Computed values

Compound  Space group  Case  Theory  Remark  Result  expt.
Y2CuAgSe4  Pm  -2.4% biaxial strain in the (001) plane  HSE06  -  calculated VBM–CBM gap 2.20 eV  -
SnPt4S7Se3  #156  -  OFR2  doubtful: the gap is so narrow that the bands may be crossed or inverted  calculated minimum vertical band gap 0.902 eV  -
Pd2CuSn  #123  -  RPA@r²SCAN  doubtful: it includes the strain energy of another functional's geometry  enthalpy of formation -0.45 eV atom⁻¹  -
V3Nb5  P4/mmm  -  PBEsol  -  reflectance at 589 nm 57.61 %; real refractive index (193 nm) 0.821  -
BeMnO2  #122  -  r2SCAN  not the ground state  enthalpy of formation -2.36 eV atom⁻¹  -
ordered MoAs0.5P0.5  #25  -  PBEsol  -  enthalpy of formation -0.51 eV atom⁻¹  -
Hf4MgC2As  #187  -  PET-OMat-S (machine-learned potential)  -  elastic stiffness coefficient c44 48.53 GPa; Poisson's ratio (Hill) 0.264; polycrystalline longitudinal sound velocity 4.543 km s⁻¹; isotropic aggregate VS 2.573 km s⁻¹; elastic-constant Debye temperature TD 330.5 K  -
CrIr3  #221  +1.5% [110]/[001] shear strain  OFR2  -  density of electronic states g(E) within roughly 0.2 eV on either side of the Fermi level 0.705 states/eV per atom; Fermi velocity averaged over the Fermi surface 5.794 10⁵ m/s; spin polarization P close to the Fermi level 40.34 %; largest local spin magnetic moment μ_spin 1.924 μ_B; energy relative to the unstrained structure 2.681 meV/atom; tangential stress 4.184 GPa  -
C14H8Hg2I4S6  #2  (001) plane strained biaxially by +0.75%  rVV10  -  volume per atom 18.0 Å³ per atom  unstrained C14H8Hg2I4S6 (P-1): volume 17.91 Å³/atom (100 K, diffraction)
montroydite (HgO)  #62  (010) plane strained biaxially by -0.8%  LDA  doubtful: it relaxed to a cell whose proportions differ from the given one's by over 8%  direction-averaged hole mass mh (harmonic mean) 0.782 m₀; energy relative to the unstrained structure 1.183 meV/atom; average in-plane stress (tensile positive) -1.677 GPa  -
ordered CsLaTe0.5Se1.5  #156  +3% equibiaxial strain in (11-20), other strain components zero  HSE06  -  calculated minimum vertical band gap 2.828 eV; direction-averaged hole mass mh (harmonic mean) 0.684 m₀; energy relative to the unstrained structure 14.06 meV/atom; average in-plane stress (tensile positive) 1.878 GPa  -
BiSbO2Se  #65  -  r2SCAN  -  cell length a 5.404 Å; cell parameter along the b axis 12.16 Å; lattice parameter c 5.436 Å; density 8.213 g cm⁻³; average nearest-neighbor distance 2.436 Å; minimum distance from Bi to its nearest neighbors 2.365 Å  -
Rh  -  (110) plane strained biaxially by -2%  r2SCAN  -  calculated VBM–CBM gap 0.00 eV  unstrained Rh (Fm-3m): band gap 0 eV (a metal, no gap)
PbHgSe2  #38  at 1 GPa  SCAN  -  density of electronic states g(E) within roughly 0.2 eV on either side of the Fermi level 0.301 states/eV per atom; Fermi velocity averaged over the Fermi surface 4.273 10⁵ m/s  -
PtCo3  Pm-3m  -  EAM (force field)  -  K0 193 GPa  -
ZrGaAl2  P4/mmm  -  HSEsol+SOC  -  calculated VBM–CBM gap 0.00 eV  -